iron gallium silicide (Fe3GaSi2) in P4/mmm, (112) face, nonmagnetic calculation by r2SCAN -> E_vac − EF 4.84 eV
Ti4CO in Imma by r2SCAN (remark: the magnetic order is undecided) -> net magnetic moment μ 0.13 Bohr magnetons per atom
NbIBr2Cl in Immm by r²SCAN+rVV10 -> formation energy -1.07 eV atom⁻¹
potassium tantalum sulfide (KTaS5) in P21/c by r²SCANh (remark: without LO-TO splitting) -> ω_max(Γ) 533 cm⁻¹
yttrium hafnium nitride (YHf4N5) in I4/m by r2SCAN -> mean atomic volume 12.1 Å3/atom
CdAlSbSe in R3m by AMSET without the carriers' screening of phonons (r²SCAN's bands fitted to HSE06's, with spin-orbit coupling) -> p-type carrier mobility at 900 K computed with AMSET 29 cm² V⁻¹ s⁻¹, p-type PF_max (AMSET, 900 K) 11.0 μW/(cm K²), AMSET thermopower at 900 K for 10¹⁹ cm⁻³ hole doping 351 μV/K, ZT_max (p-type, T = 900 K, κph assumed) 0.56, hole mobility μh at 900 K along the second-highest-mobility axis (AMSET) 41 cm² V⁻¹ s⁻¹, intrinsic hole–polar-phonon scattering rate at 900 K 120.9 per ps
hafnium silicide (Hf2Si) in I4/mcm by the Boltzmann equation for a metal (on r²SCAN's electron-phonon coupling, with PBEsol's spin-orbit correction) -> electronic mean free path ℓ at T = 300 K from r²SCAN, with any spin–orbit coupling correction included 10.1 nm, resistivity due to electron-phonon scattering at 300 K 24.37 μΩ-cm, line resistivity at 8 nm linewidth and 300 K (square cross-section, r2SCAN with any spin-orbit coupling correction) 23.0 μΩ-cm, electron Drude lifetime τD at T = 300 K from r2SCAN, with spin–orbit correction if any 16.7 fs, resistivity anisotropy ρ_max/ρ_min (r2SCAN, with any spin-orbit correction) 2.38, electrical resistivity due to phonon scattering at 300 K in the direction of highest conductivity (r²SCAN plus any spin-orbit coupling correction) 14.95 μΩ-cm
Ba3Au4Sn4 intermetallic in Immm by PBEsol -> net magnetic moment μ 0.00 Bohr magnetons per atom
cubic AlAs by HSE06 -> highest Γ-point phonon frequency without LO–TO splitting (HSE06) 361 cm⁻¹, dS/dΩ of the strongest Raman line within 150–450 cm⁻¹ (HSE06) 537.0 10⁻⁹ per cm and steradian, sum of HSE06 scattering efficiencies of all Raman peaks from 150 to 450 cm⁻¹ excluding longitudinal optical phonons 537.0 10⁻⁹ per cm and steradian, fraction of the full spectrum's integrated Raman intensity due to the strongest line from 150 to 450 cm⁻¹, calculated with HSE06 100 %, Raman shift of the strongest line from 150 to 450 cm⁻¹ calculated with HSE06 361 cm⁻¹ [measured: highest zone-centre phonon 363 cm⁻¹ (zinc blende, Raman)]
titanium vanadium gallium nitride (TiVGaN) in P63mc, (10-10) face by PBEsol -> surface energy σ 1.81 J/m2
strontium cadmium fluoride (SrCdF4) in I41/a, (123) face by r2SCAN -> surface energy σ 0.51 J/m2
AlGeO3 in P-31m by G0W0 from r²SCAN (with r²SCAN's spin-orbit coupling added) -> theoretical lowest direct G₀W₀ quasiparticle gap including SOC 6.18 eV, theoretical Eg,dir − Eg (G0W0+SOC) 0.00 eV